| Crystal | Symmetry | Case | Functional | Remark | Result | experimental value |
|---|---|---|---|---|---|---|
| antifluorite dipotassium hexachlororhenate | - | - | PET-OMat-S (machine-learned potential) | not the ground state | volume per atom 28.3 Å³/atom | volume 26.64 Å³/atom (diffraction) |
| Cd2SSe | P3m1 | - | DFT (LDA) | - | volume per atom 25.7 Å³/atom | - |
| ZrO₂ (zirconium oxide) | Pbcn | - | LDA+U | doubtful: it relaxed to a cell whose proportions differ from the given one's by over 8% | theoretical band gap 3.86 eV | ZrO2 (phase not stated): band gap 5.8 eV |
| HgKAs₃O₆ | R3 | - | HSE06@PBE | - | theoretical band gap 2.74 eV | - |
| SnAl₂CaO₆ | R32 | under an applied pressure of 15 GPa | DFT-r2SCAN | - | conduction-band effective mass 0.38 mₑ | - |
| TiZrN₂ | C2/m | - | DFT-PBEsol | - | E_f -1.90 eV per atom | - |
| CuGaC | F-43m | - | PET-OMAD-S (machine-learned potential) | - | frequency of the lowest Γ-point optical mode (negative values denote imaginary frequencies) 64.93 cm⁻¹ | - |
| WN | P63/mmc | - | DFT-PBE | - | volume per atom 10.2 Å³/atom | WN (P-6m2): volume 10.23 Å³/atom (diffraction) |
| Zn₃Mg₄O₇ | R-3m | - | DFT-PBEsol | - | cell parameter a 3.003 Å; lattice constant c 51.17 Å; mass density 5.055 g/cc; average nearest-neighbor distance ⟨dNN⟩ 2.109 Å; minimum first-shell distance around O 2.099 Å; maximum first-shell bond length around oxygen 2.140 Å | - |
| TiS₂ (titanium disulphide) | P-3m1 | (0001) biaxial strain, ε∥ = +2.4%, ε⊥ = 0 | GFN1-xTB (tight binding) | doubtful: it relaxed to a cell whose proportions differ from the given one's by over 8% | frequency of the lowest Γ-point optical mode (negative values denote imaginary frequencies) 204.7 cm⁻¹ | - |
| GaS (gallium monosulfide) | R-3m | (0001)-plane biaxial strain: -1.2% | r²SCAN+rVV10 | - | volume per atom 21.2 Å³/atom | unstrained GaS (P63/mmc): volume 21.57 Å³/atom (diffraction) |
| SnPtTh | F-43m | - | DFT-r2SCAN | - | E_f -1.19 eV per atom | - |
| SnTl₂F₆ | P-3m1 | - | DFT-PBEsol | - | compression modulus 34 GPa | - |
| TiSnSr₂O₆ | I4/m | - | DFT-PBEsol | - | εs 30.8 | - |
| Sn₂Cu₂AuNi₃ | Pm | - | DFT-PBEsol | - | volume per atom 13.9 Å³/atom | - |
| B2 RuZr | Pm-3m | under an applied pressure of 2 GPa | DFT-PBE | doubtful | average Fermi velocity 6.472 10⁵ m/s | - |
| In₃P₂As | Imm2 | - | GFN1-xTB (tight binding) | - | compression modulus 62 GPa | - |
| Y₄AsO₄Cl | P2/m | uniaxial strain ε = +0.5% along [010] | DFT-r2SCAN | - | cell parameter a 6.596 Å; b-axis lattice constant 3.859 Å; lattice constant c 6.775 Å; mass density 5.104 g/cc; average nearest-neighbor distance ⟨dNN⟩ 2.380 Å; minimum first-shell distance around Y 2.232 Å | - |
| Pb₄C₃Ge | R3m | - | rev-vdW-DF2 | - | E_f 1.25 eV per atom | - |
| ZrS₂ (zirconium disulphide) | - | two-dimensional structure | DFT (LDA) | - | VBM depth below vacuum 6.49 eV | - |
| GeSc2Se2Te2 | Imm2 | -3% biaxial strain in the (001) plane | WC | - | theoretical band gap 0.00 eV | - |
| Mn₂SeTe | C222 | - | DFT-r2SCAN | - | maximum atom-resolved spin moment 4.123 μ_B | - |
| HfSi5N8 | R-3m | - | mBJ | - | conduction-band effective mass 0.51 mₑ | - |
| Cr3Ge | Pm-3n | - | DFT-PBEsol | - | cell parameter a 4.527 Å; mass density 8.182 g/cc; average nearest-neighbor distance ⟨dNN⟩ 2.330 Å | a = 4.625 Å (A15), density 7.68 g/cm³ (cubic, theoretical) |
| ilmenite nickel titanium oxide | - | uniaxial strain ε = -2.4% along [1-100] | DFT-PBE | - | maximum atom-resolved spin moment 1.524 μ_B; strain energy per atom 4.268 meV atom⁻¹; longitudinal stress in uniaxial tension (+) or compression (−) -5.296 GPa | unstrained NiTiO3 (R-3): ordered moment 2.25 μB (powder, for Ni, neutron diffraction) |
| MoTaGeSi₃ | Amm2 | (001)-plane biaxial strain: +1.5% | RPBE | - | D(E) averaged from about 0.2 eV below to about 0.2 eV above EF 0.267 states/eV per atom | - |
| AuNa₅O₂S | P4/mmm | (001)-plane biaxial strain: -0.8% | DFT-PBE | - | volume per atom 19.8 Å³/atom | - |
| HfSi3O8 | P3 | on the lattice of GeSi3O8 | RPBE | - | conduction-band effective mass 0.84 mₑ | - |
| SnSi₃C₂Ge₂ | Pmm2 | [010] axis strained by +1.5%, remaining dimensions unchanged | TPSS | - | D(E) averaged from about 0.2 eV below to about 0.2 eV above EF 0.222 states/eV per atom | - |
| Sn₃ZrS₈ | C2/m | uniaxial strain ε = +1% along [010] | DFT (LDA) | doubtful: the gap is so narrow that the bands may be crossed or inverted | theoretical band gap 0.03 eV | - |
| Hg₂BaAs₂ | I4/mmm | - | WC | - | frequency of the lowest Γ-point optical mode (negative values denote imaginary frequencies) 48.56 cm⁻¹ | - |
| SnSi₄Ge₅ | I-4m2 | (001) biaxial strain, ε∥ = +3%, ε⊥ = 0 | DFT-PBE | doubtful: the gap is so narrow that the bands may be crossed or inverted | theoretical direct band gap 0.101 eV | - |